Simulation summary

Sr2ZrSnO6 (space group C2/m, no. 12) was studied in DFT (PBE), where its volume equals 14 Å³ per atom.
ordered In0.5Ga0.5Se (space group P3m1, no. 156) (-3% uniaxial strain along [11-20]) was studied in rev-vdW-DF2, where its volume equals 27 Å³ per atom.
ordered Mg0.25Zn0.75O (space group Cm, no. 8) was studied in rigid-ion Morse (force field), where its volume equals 12 Å³ per atom.
ZrS3 (space group P2_1/m, no. 11) (-1% biaxial strain in the (001) plane) was studied in DFT-LDA, where its volume equals 19 Å³ per atom.
Within DFT (PBEsol), In4Br7 (space group R-3m, no. 166) is found to have a volume of 34 Å³ per atom. Experimentally, In4Br7 (R-3m) has a volume of 35.09 Å³/atom (diffraction).
Within PET-OMat-S (machine-learned potential), MnFe2PtPd8 (space group Pmm2) is found to have a volume of 15 Å³ per atom.
TaSn3Se8 (space group P2/m, no. 10) was studied in PBE+D3(BJ), where its volume equals 25 Å³ per atom.
MoSi7C8 (space group R3m) (at 6 GPa) was studied in DFT (PBE), where its volume equals 11 Å³ per atom.
Within r2SCAN+D3(BJ), cubic RbGeI3 is found to have a volume of 41 Å³ per atom. In the lab, it shows a volume of 43.07 Å³/atom (diffraction).
Within CHGNet 0.3.0 (machine-learned potential), NbTa2O6 (space group P-3m1) (+1.2% biaxial strain in the (0001) plane) is found to have a volume of 11 Å³ per atom.
Sr3PBi (space group Pm-3m, no. 221) was studied in r2SCAN+SOC, where its volume equals 38 Å³ per atom.
Within DFT (PBE), ordered W0.25Mo0.75N (space group Cmce, no. 64) (remark: doubtful: the cells may differ in a second way, such as a distortion that only some of them made, so their differences needn't come from the stated change) is found to have a volume of 10 Å³ per atom.
Within DFT (PBEsol), Ni2InSb (space group Pmn2_1, no. 31) (-2% uniaxial strain along [010]) is found to have a volume of 16 Å³ per atom.
Zr2Ti4NbN7 (space group R-3m) (at 12 GPa) was studied in rSCAN, where its volume equals 10 Å³ per atom.
Within DFT (PBE), ZrNb2TaN4 (space group Cm, no. 8) is found to have a volume of 11 Å³ per atom.
ordered Ca0.2Sr0.8 (space group R-3m, no. 166) was studied in DFT (PBEsol), where its volume equals 50 Å³ per atom.
Within DFT (PBEsol), Hf2ZrNbO8 (space group Amm2) is found to have a volume of 11 Å³ per atom.
NbWCrN3 (space group P3m1, no. 156) was studied in DFT (r2SCAN) (remark: not the ground state; doubtful: the cells may be in different spin or electronic states, so their differences needn't come from the stated change), where its volume equals 10 Å³ per atom.
Within DFT (r2SCAN), Ba2BiTaO6 (space group R-3, no. 148) is found to have a volume of 16 Å³ per atom.
HfSiO4 (space group P2, no. 3) was studied in DFT (r2SCAN), where its volume equals 18 Å³ per atom. When HfSiO4 (I41/amd) is measured, the volume is 10.73 Å³/atom (diffraction).
Within MACE-MPA-0 (machine-learned potential), cubic SrNbO3 is found to have a volume of 14 Å³ per atom. As measured, SrNbO3 (Pnma) has a volume of 13.07 Å³/atom (diffraction).
Within SevenNet-l3i5 (machine-learned potential), epsilon-FeSi is found to have a volume of 11 Å³ per atom.
Within DFT (PBEsol), Sr2TiNbO6 (space group P4/mmm, no. 123) is found to have a volume of 12 Å³ per atom.
ordered Sn0.5Si0.5O2 (space group I4_1md, no. 109) was studied in DFT (PBEsol), where its volume equals 10 Å³ per atom.
Mo2RhPt (space group Pmm2, no. 25) was studied in MACE-MPA-0 (machine-learned potential), where its volume equals 15 Å³ per atom.
Within DFT (r2SCAN), YN (space group P6_3/mmc, no. 194) is found to have a volume of 17 Å³ per atom. In the lab, YN (Fm-3m) shows a volume of 14.50 Å³/atom (diffraction).
hexagonal diamond Si was studied in SCC-DFTB (tight binding), where its volume equals 20 Å³ per atom. As measured, Si (Fd-3m) has a volume of 20.02 Å³/atom (298 K, diffraction).
HfTi3N4 (space group P4/mmm) (-0.5% biaxial strain in the (001) plane) was studied in DFT (PBE), where its volume equals 10 Å³ per atom.
Within DFT-LDA, YTaP2Cl2 (space group P-6m2) is found to have a volume of 19 Å³ per atom.
Within PBE+D3(BJ), WS3 (space group P4/nmm, no. 129) (at 1 GPa) is found to have a volume of 27 Å³ per atom.
Within DFT (PBEsol), ordered Ga0.8In0.2N (space group Immm, no. 71) is found to have a volume of 10 Å³ per atom.
Within RPBE, LiLaHfZrO6 (space group I-4) is found to have a volume of 14 Å³ per atom.